Computed values

Calculations on MgZnSe2 (I-42d) with SCAN+rVV10 yield a ΔH_f of -1.08 eV/atom.
Calculations on 2H-WSe2 (P63/mmc) (+4.5% biaxial strain in the (0001) plane) with optB88-vdW yield a volume of 23.0 Å³/atom. Measurements on unstrained WSe2 (P63/mmc) find a volume of 20.26 Å³/atom (diffraction).
With GGA-PBEsol, we obtain for orthorhombic ordered Cd0.5Hg0.25Mg0.25Se (Pmm2, no. 25) a ΔH_f of -0.63 eV/atom.
Calculations on monoclinic AuAgSe4 (P2/c, no. 13) with r²SCAN yield a ρ of 7.187 g/cm³, an average nearest-neighbor distance ⟨d_NN⟩ of 2.443 angstrom, a cell parameter a of 8.396 angstrom, a lattice constant b of 4.371 angstrom, a unit cell dimension c of 9.256 angstrom and a β (conventional cell) of 122.4 degrees.
With AM05, we obtain for GaAlBP3 (P3m1) an electron effective mass m* of 0.40 m₀.
With MS-B86bl, we obtain for tetragonal Ti2Ag (I4/mmm, no. 139) a volume of 17.2 Å³/atom.
Calculations on monoclinic MgWSe4 (P2/c, no. 13) with vdW-DF2 yield a DOS near E_F (about ±0.4 eV) of 0.327 states/eV per atom.
With HSE, we obtain for full-Heusler FeCo2Ga (biaxially strained by +2.4% in the (001) plane, cell otherwise fixed) (remark: without LO-TO splitting) a top zone-centre optical mode of 243 cm-1.
With PET-OMat-S (machine-learned potential), we obtain for trigonal ordered Zr0.25Ti0.75Sb0.5P0.5 (P3m1, no. 156) a B_0 of 113 GPa.
With GGA-PBEsol, we obtain for tetragonal CaMn2Sn2 (I4/mmm, no. 139) a volume of 21.6 Å³/atom.
With rev-vdW-DF2, we obtain for tetragonal MoPt2 (I4/mmm, no. 139) (remark: doubtful: the average over energy may be far from the value at the Fermi level itself, and can even change the other way) a DOS near E_F (about ±0.2 eV) of 0.771 states/eV per atom.
With r²SCAN, we obtain for fluorite-type nickel disilicide ((111)-plane biaxial strain: +1.2%) a room-temperature resistivity of 11.3 micro-ohm cm. When unstrained NiSi2 (Fm-3m) is measured, the resistivity is 50 μΩ cm (approximate).